Calculations on MgIn2S4 in P3m1 with hybrid DFT (HSE06) yield a calculated least direct gap of 0.65 eV.
Calculations on MnV2O5 in C2/c with r2SCAN+U yield a spin polarisation of a current along its best direction of 0.0 %, a largest altermagnetic splitting of 0.00 eV, a mean altermagnetic splitting of 0.000 eV and a lead of the best altermagnetic order over the best other of -46.9 meV per magnetic atom.
With DFT (r2SCAN), we obtain for thallium tetrafluoroborate in Fm-3m a net moment of 0.00 μB/atom.
As measured, CsSmCdSe3 (Cmcm) has a volume of 31.66 Å³/atom (153 K, diffraction). Calculations on CsSmCdSe3 in Cmcm with DFT (PBE) yield a volume of 33.8 Å³/atom.
Calculations on rubidium hexafluorogermanate in P-3m1 with PBE0 yield a net moment of 0.00 μB/atom.
Calculations on Ca2Co2RuGe5 in Ibam with DFT (r2SCAN) yield a volume of 16.7 Å³/atom.
With DFT (PBE), we obtain for Hg3Ga2S2Cl8 in P-3m1 a net moment of 0.00 μB/atom.
In experiments on FeCl3 (R-3), the volume is 23.12 Å³/atom (diffraction). Calculations on BiI3-type ferric chloride with DFT (r2SCAN) yield a volume of 24.4 Å³/atom.
Calculations on SrAlGeH in P3m1 with r2SCANh yield a calculated band gap of 1.01 eV.
Calculations on KMnHO in Cmce with hybrid DFT (HSE06) yield a calculated band gap of 3.14 eV.
With DFT (r2SCAN), we obtain for YZr5Pb2Se in Amm2 a net moment of 0.00 μB/atom.
In the lab, Sr2Co2O5 (Ima2) shows a volume of 13.36 Å³/atom (diffraction). Calculations on Sr2Co2O5 in Cmmm with r2SCAN+U yield a volume of 12.6 Å³/atom.
With DFT (PBE), we obtain for CeCoSi in P4/nmm (no spin) a density of 6.99 g/cm³, a cohesive energy of 5.28 eV/atom and a states at Fermi level of 3.14 per eV per atom.
With DFT (r2SCAN), we obtain for GdHfAl6 in I4mm a bulk modulus of 92 GPa.
With DFT (r2SCAN), we obtain for Mn4Co4BP3 in Pmn21 a density of 7.11 g/cm³, an energy above competing phases of 36 meV/atom, a cohesive energy of 4.55 eV/atom and a states at Fermi level of 0.32 per eV per atom.
With r2SCAN+U fit to orders, mean field, we obtain for TlFe2CrO6 in R3 (transition: Curie) a mean-field Curie temperature by the fit to orders of 676 K.
With DFT (r2SCAN), we obtain for Li2Mn2OS2 in I4/mmm a largest altermagnetic splitting of 1.40 eV, a mean altermagnetic splitting of 0.580 eV and a lead of the best altermagnetic order over the best other of 0.7 meV per magnetic atom.
With PBE0, we obtain for Fe2O(AsO4) in C2/c a calculated band gap of 2.00 eV.
With DFT (r2SCAN), we obtain for LuAuS2 in P21/c a volume of 22.5 Å³/atom.
Calculations on MnFeRuSi in F-43m with r2SCAN+rVV10 yield a largest atomic moment of 3.04 μB, a magnetisation of 0.00 T, a size of the spin polarisation at Fermi level of 0.0 % and a lead of parallel spins over the best other order of -84 meV per magnetic atom.
Calculations on Yb2ZrS4 in Cmmm with DFT (PBEsol) yield an energy to lift an f electron into the empty bands, in the Hubbard-I limit of 0.4 eV.
With DFT (r2SCAN), we obtain for BaLaTi2O6 in P4/mmm (remark: the magnetic order is undecided) a net moment of 0.04 μB/atom.
Calculations on Rb2SiI6 in P63mc with hybrid DFT (HSE06) yield a calculated band gap of 1.07 eV.
Experimentally, RbLaS2 (R-3m) has a band gap of 3.84 eV (doped, band edge in photoluminescence excitation). With DFT (r2SCAN), we obtain for RbLaS2 in R-3m a calculated band gap of 3.00 eV.